DFT results

formula; symmetry; system; theory; remark; cell volume per atom [Å³/atom]; observed
Bi1 Mn2 Rh2 Sb1; P-4m2, tetragonal; -; r2SCAN+rVV10; -; 19.4; -
C2 Ga1 V4 Zn1; P-6m2, hexagonal; -; PET-OMAD-S (machine-learned potential); -; 11.5; -
ordered Zr₀.₅Ti₁.₅N; Amm2, orthorhombic; -; vdW-DF; -; 13.8; -
Ta1 Ti1 W2; Imm2, orthorhombic; -; HSEsol; -; 16.1; -
Au1 Zn4 Zr1; P6/mmm, hexagonal; -; SCAN+rVV10; -; 15.4; -
RbNaAu4P2; I-4; -; r2SCAN; -; 29.9; -
Al1 As2 Ga2 P1; Cm, monoclinic; -; PET-OMAD-S (machine-learned potential); -; 21.9; -
Lu3ScS8; P1; -; vdW-DF2; -; 22.8; -
Cu2ZnSnS4; I-42m; +0.75% uniaxial strain along [100]; r2SCAN+D3(BJ)-ATM; -; 19.6; unstrained Cu2ZnSnS4 (I-4): volume = 20.02 Å³/atom (293 K, diffraction)
Cu4 Ni2 Y1; I4/mmm, tetragonal; -; PBEsol; -; 13.1; -
Au1 Li1 Mg1 Se2; Pccm, orthorhombic; -; SevenNet-l3i5 (machine-learned potential); -; 23.0; -
Ge1 Mg1 O5 Zn3; Imm2, orthorhombic; -; HISS; -; 12.5; -
A15 Cr₃Si; -; -; PBEsol; -; 11.1; volume = 11.81 Å³/atom (diffraction)
Cu1 F1 Se1 Sr1; P4/nmm, tetragonal; +1% uniaxial strain along [110]; PBEsol; -; 17.6; unstrained Cu1 F1 Se1 Sr1 (P4/nmm): volume = 18.25 Å³/atom (diffraction)
chalcopyrite CuGaSe₂; -; at 0.5 GPa; LDA; -; 20.6; CuGaSe2 (I-42d) at ambient pressure: volume = 21.76 Å³/atom (293 K, diffraction)
Co1 Fe3 Pt2; P4/mmm, tetragonal; -; r2SCAN; -; 13.1; -
Bi1 Rb1 S2; R3m, rhombohedral; -; r2SCAN; -; 29.0; -
Mn1 Sn2; P4/mmm, tetragonal; -; HSE06; not the ground state; 25.2; Mn1 Sn2 (I4/mcm): volume = 20.13 Å³/atom (diffraction)
Al1 In1 N4 Sc2; P2/m, monoclinic; -; PBEsol; -; 10.9; -
Fr4 Sb2 Zn1; R-3m, rhombohedral; -; r2SCAN+SOC; -; 55.3; -
FeIr2Rh; I-4m2; -; PBEsol; -; 13.3; -
C1 N3 Nb2 Zr2; P4mm, tetragonal; -; HSEsol; -; 11.2; -
Ag1 Au1 Ca6 In4; I4/mmm, tetragonal; -; PBEsol; -; 26.0; -
Pt2 S6 Zr1; C2/m, monoclinic; -; HSE06+D3(BJ); -; 19.3; -
Ba2 O6 Pb1 Sn1; C2/m, monoclinic; -1% uniaxial strain along [100]; PBEsol+D3(BJ); -; 14.8; -
Nb1 O4 Y1; P2/c, monoclinic; -1.2% uniaxial strain along [100]; HSE06; -; 12.1; unstrained Nb1 O4 Y1 (C2/c): volume = 12.22 Å³/atom (diffraction)
PdNiCuIn; I-4m2; -; PBEsol; -; 13.9; -
Al4 In2 N3 Sb3; P3m1, trigonal; -; HISS; -; 20.2; -
Ta2 V1; I4/mmm, tetragonal; -; HISS; -; 16.5; -
Ba1 La2 O6 Ti1; C2/m, monoclinic; -; HSE06; -; 15.5; -
Ag1 Al1 Ba1; P4/nmm, tetragonal; -; r2SCAN+SOC; -; 29.7; -
CaMgZnAl; F-43m; at 1.5 GPa; PBEsol; -; 20.0; -